TiNb2Sn (P42/mmc) was studied in PBEsol, where its formation energy equals -0.3 eV/atom.

Within WC, monoclinic Co3AgCu4 (P2/m) (remark: doubtful: it includes the strain energy of another functional's geometry) is found to have a formation energy of 0.2 eV/atom.

Within PBEsol, orthorhombic SrCrO4 (Pnma) is found to have a formation energy of -2.4 eV/atom. As measured, SrCrO4 (monoclinic, P21/c) has a formation enthalpy of -1435 kJ/mol, or -2.479 eV/atom.

Within PBEsol, monoclinic FeCo6Pt7 (C2/m) is found to have a formation energy of -0.1 eV/atom.

β-V2O5 was studied in BEEF-vdW (remark: doubtful: it includes the strain energy of another functional's geometry), where its formation energy equals -2.3 eV/atom. In the lab, V2O5 (Pmmn) shows a formation enthalpy of -1551 kJ/mol (powder, 298 K, standard enthalpy quoted from the CRC Handbook).

orthorhombic ordered Ge1.5Si0.5C (Imm2) was studied in r²SCAN, where its formation energy equals 0.9 eV/atom.

Within PET-OMat-S (machine-learned potential), Hf3Rh (Cmcm) is found to have a formation energy of -0.4 eV/atom.

Within HSE06, monoclinic TaWO5 (C2/c) (remark: doubtful: it includes the strain energy of another functional's geometry) is found to have a formation energy of -2.3 eV/atom.

Within HSE06, rhombohedral TlCu2InCl6 (R-3) is found to have a formation energy of -1.0 eV/atom.

monoclinic Mg2Ru3O8 (C2/m) was studied in MACE-MPA-0 (machine-learned potential), where its formation energy equals -1.6 eV/atom.

Within PBEsol, rhombohedral Ag4Al (R-3m) is found to have a formation energy of 0.0 eV/atom.

Within HSE06, Mn5Mo2 (I4/mmm) (remark: doubtful) is found to have a formation energy of 0.3 eV/atom.